Calculated properties

CrNSiTi(11-20) surface in R3m, 5.8 Å slab | HISS | calculated band gap: 0.00 eV
CaB₄ (calcium tetraboride) in Pnma | HSE06 hybrid DFT | calculated band gap: 0.27 eV
Ba2CoB2O6 in C2/m, (100) surface, 8.3 Å film | HSE06 hybrid DFT (remark: not the ground state; doubtful) | calculated band gap: 3.92 eV
CuGaHg₂Se₄ in Fmm2 | SCAN0 | calculated band gap: 1.20 eV
Ru2PtNiAl4 in Pmm2 | HSE06 hybrid DFT | calculated band gap: 0.00 eV
Ac₂S₂Te in P-3m1 | rev-vdW-DF2 | calculated band gap: 2.22 eV
zircon-type ScVO4 in I41/amd, (110) surface, 12.0 Å film | GGA-PBEsol | calculated band gap: 2.50 eV; vs experiment: bulk ScVO4 (I41/amd): optical gap 3.49 eV (77 K, lowest band of the luminescence excitation spectrum)
ThNiPb in F-43m, (110) surface, 13.9 Å film | TM (remark: doubtful: the gap is so narrow that the bands may be crossed or inverted) | calculated band gap: 0.06 eV
As₃B₅PSb(11-20) surface in R3m, 3.4 Å slab | HSE06 hybrid DFT | calculated band gap: 2.01 eV
Ga₃La₃Rh₂ in P-62m | HSEsol | calculated band gap: 0.00 eV
AgRbS₃(001) surface in C2/c, 7.0 Å slab | DFT-LDA | calculated band gap: 1.77 eV
BCaRu₂SiSn in P4mm | GGA-PBEsol | calculated band gap: 0.00 eV
Ra₂Sn(111) surface in Fm-3m, 9.8 Å slab | HSEsol | calculated band gap: 0.22 eV
Al₂CuSc₃ in P4/mmm | HISS | calculated band gap: 0.00 eV
Nb6Mo5Co in Immm, (001) surface, 13.5 Å film | HSE06 hybrid DFT | calculated band gap: 0.00 eV
AgSn₂Zr in P4/mmm | DFT-LDA | calculated band gap: 0.00 eV